C12H10Br2 (C2/c): theory against experiment

Volume
- expt.: 10.94 Å³/atom (133 K, diffraction)
- calculated, r²SCAN+rVV10: 10.41 Å³/atom